Calculated properties

Calculations on silica [C2/m, monoclinic] with DFT-r2SCAN yield a ρ of 4.074 g/cc, a mean distance to the closest neighbouring atom of 1.769 Å, a unit-cell edge length a of 12.88 Å, a lattice constant b of 2.674 Å, a cell parameter along the c axis of 4.271 Å and an angle between the a and c axes of the conventional cell of 92.45 °. When SiO2 (tridymite, orthorhombic) is measured, the density is 2.27 g/cm³.

Calculations on Cu$_{4}$ZrS$_{4}$(001) surface [I-42m, tetragonal] (5.3 Å thick) with DFT-HSE06 yield a surface formation energy of 0.27 J/m^2.

With DFT-HSE06, we obtain for Si replacing As (site 2 of 2) in InGa$_{2}$P$_{2}$As [P3m1, trigonal] (substitution level 1/6) a substitutional energy of 1.95 eV.

With DFT-HSE06, we obtain for MgB2S4 [I4/m] a volume per atom of 17.5 Å^3/atom.

With DFT-HSE06, we obtain for MnNiCu$_{2}$(100) surface [I-4m2, tetragonal] (5.4 Å thick) a work function Φ of 4.23 eV.

Calculations on Cu$_{4}$ZnCdGe$_{2}$S$_{4}$Te$_{4}$ [P1, triclinic] with PBEsol+D3(BJ) (remark: doubtful: the gap is so narrow that the bands may be crossed or inverted) yield a calculated band gap of 0.14 eV.

With PET-MAD-S 1.6 (machine-learned potential), we obtain for Pd$_{2}$CuAl [I4/mmm, tetragonal] a volume per atom of 13.6 Å^3/atom.

Calculations on CoCu8 [I4/mmm] with DFT-PBEsol yield a magnetic moment of 0.12 μ_B/atom.

Calculations on Pt substituting for Ru in Ru3Rh [P63/mmc] (1 in 18) with r2SCAN+rVV10 yield a substitutional energy of 0.12 eV.

With rVV10, we obtain for neutral Ga on the In site (site 1 of 4) in In$_{4}$Ga$_{2}$Se$_{5}$S [P3m1, trigonal] (36-atom supercell, referenced to the pure elements) an E$_{form}$ of -0.15 eV.

With optB88-vdW, we obtain for hexagonal perovskite Ba$_{5}$Nb$_{4}$O$_{15}$ a formation energy from the elements of -3.33 eV per atom.

Calculations on Ra$_{2}$Sn(110) surface [Fm-3m, cubic] (9.0 Å thick) with SCAN+rVV10 yield a work function Φ of 2.71 eV.

With DFT (LDA), we obtain for neutral interstitial N in YRh$_{5}$SnP$_{2}$ [P4/mmm, tetragonal] (36-atom supercell, referenced to the pure elements) (remark: doubtful: it includes the strain energy of another functional's geometry) an E$_{form}$ of -0.41 eV.

With r2SCAN+SOC, we obtain for a neutral Ti-site vacancy (next to 8 Ir, 2 Nb and 2 Ti) in Ti$_{5}$NbIr$_{6}$ [Immm, orthorhombic] (24 atoms/cell) an electronic density of states near the Fermi level (within about 0.4 eV) of 0.615 states/eV per atom.

With r2SCAN+SOC, we obtain for BaIrRhP$_{2}$(100) surface [I-4m2, tetragonal] (7.8 Å thick) (remark: doubtful: it includes the strain energy of another functional's geometry) a surface formation energy of 0.95 J/m^2.

Calculations on chromium thiophosphate [C2/m, monoclinic] with SCAN+rVV10 yield a largest on-site spin moment of 2.915 μ_B. Measurements on it find an ordered moment of 2.8 μB (for Cr, give or take 0.1, at 3 K, by neutron diffraction, on a powder).